Computed values

Within HLE17, PSO (I4/mmm) is found to have a DOS near EF (about ±0.2 eV) of 0.099 states/eV per atom.
MgMnO2 (P21/m) (shear strain of +0.75% between the [100] and [010] directions) was studied in HSEsol, where its theoretical minimum vertical band gap equals 3.739 eV and its largest atomic spin magnetic moment equals 4.521 μB.
Within SCC-DFTB+LJ (tight binding), C28H22O2S4 (P21/c) (P = 2 GPa) is found to have an electron band mass of 3.67 mₑ.
Within HSE06+D3(BJ), Hf3Se2Te4 (P-3m1) is found to have a DOS near EF (about ±0.2 eV) of 0.186 states/eV per atom.
MgMnRh2 (Fm-3m) was studied in HSE06 hybrid DFT (remark: not the ground state; doubtful: it includes the strain energy of another functional's geometry), where its formation energy per atom equals -0.57 eV atom⁻¹.
Within DFT-LDA, ScGa (Pnma) (remark: doubtful: it includes the strain energy of another functional's geometry) is found to have a formation energy per atom of -0.63 eV atom⁻¹.
Within PET-MAD-S 1.6+D3(BJ) (machine-learned potential), Zn2Sc2S2Se3 (P-3m1) is found to have a softest optical mode frequency at q = 0 (negative if unstable) of -65.34 cm⁻¹.
C6H6N4O2 (P-1) (-1% (100) biaxial strain) was studied in rVV10 (remark: doubtful), where its electron band mass equals 3.04 mₑ.
Rb2ZnS2 (Ibam) was studied in revTPSS (remark: doubtful: it includes the strain energy of another functional's geometry), where its formation energy per atom equals -1.08 eV atom⁻¹.
C10H8N6 (P21) (P = 1 GPa) was studied in r2SCAN+D3(BJ), where its theoretical minimum vertical band gap equals 4.002 eV.
In the lab, C18H14N2O2S2 (P21/c) shows an optical gap of 2.46 eV (diffuse reflectance). C18H14N2O2S2 (P21/c) was studied in DD-r2SCANH, where its theoretical minimum vertical band gap equals 3.550 eV.
Within r2SCAN meta-GGA, TiMnIrGe (F-43m) is found to have an incompressibility of 239 GPa.
Sc3CoAg2 (Cmmm) (+2.4% (001) biaxial strain) was studied in HISS, where its theoretical band gap equals 0.00 eV.
PtCo2PdNi4 (Pmmm) (+0.5% uniaxial strain along [100]) was studied in DFT (PBEsol), where its average volume per atom equals 11.6 Å³ per atom.
Within PET-MAD-S 1.6 (machine-learned potential), GeTl2S4 (C2/m) is found to have an incompressibility of 37 GPa.
Within DFT-LDA, CaCdPH (P63mc) (-1% (0001) biaxial strain) is found to have an electron band mass of 0.44 mₑ.
Co3Ir2Si5 (C2/m) (uniaxial [100] strain of +1.6%, laterally clamped) was studied in DFT (PBEsol), where its theoretical band gap equals 0.00 eV.
WPd3Cu2 (P4/mmm) (-2% (001) biaxial strain) was studied in DFT (PBEsol), where its DOS near EF (about ±0.2 eV) equals 0.610 states/eV per atom and its avg. in-plane stress (+ = tension) equals -4.947 GPa.
Mg2LaNi9 (R-3m) was studied in DFT (PBEsol) (remark: doubtful), where its magnetic moment equals 0.13 μB/atom.
CdZn2HgSe3Te (Cc) was studied in PET-OMat-S (machine-learned potential), where its aggregate shear-wave velocity VS equals 1.779 km/s and its θD from elastic constants equals 194.4 K.
Within SevenNet-l3i5 (machine-learned potential), Cu3CoPtNi (P4mm) is found to have an incompressibility of 160 GPa.
La2AgAuO4 (P-1) (+2% uniaxial strain along [010], other dimensions held) was studied in r2SCAN meta-GGA, where its electron band mass equals 0.64 mₑ.
HfAl2Ta6C6 (Immm) was studied in r2SCAN meta-GGA, where its average volume per atom equals 12.8 Å³ per atom.
Zr3SnSi (Cmmm) was studied in r2SCAN meta-GGA, where its DOS near EF (about ±0.2 eV) equals 0.774 states/eV per atom.
Hf6PtSn (R-3) was studied in SOGGA11, where its theoretical band gap equals 0.00 eV.
MgLa4Ag2Zn (R-3m) was studied in v2-sregTM, where its DOS near EF (about ±0.2 eV) equals 1.173 states/eV per atom.
CaZnAs (C2/m) was studied in OFR2, where its electron band mass equals 0.39 mₑ.
Within DFT (PBEsol), Cd2Hg3Se5 (I-4m2) is found to have a formation energy per atom of -0.34 eV atom⁻¹.
Ta5Mn4Ni (P4/mmm) was studied in r2SCAN meta-GGA, where its DOS near EF (about ±0.2 eV) equals 0.594 states/eV per atom, its Hill shear modulus equals 101.7 GPa, its Hill Young's modulus EH equals 268.2 GPa, its elastic stiffness constant C11 equals 433.3 GPa, its elastic stiffness constant C12 equals 140.9 GPa and its elastic stiffness constant C13 equals 173.6 GPa.
Within DFT (PBEsol), Mo2GaC (P-6m2) (+2.25% shear strain between [1-100] and [11-20]) is found to have a mean Fermi speed of 3.702 10⁵ m/s, a strain energy Es of 2.034 meV atom⁻¹ and a shearing stress of 2.020 GPa.
Cu3AlGa2Te6 (Cm) (Cm ordered phase, 40% dissimilar pairs) was studied in r2SCAN meta-GGA, where its average volume per atom equals 27.6 Å³ per atom.
Within MACE-MPA-0 (machine-learned potential), ScAuLiAl (F-43m) is found to have an incompressibility of 87 GPa.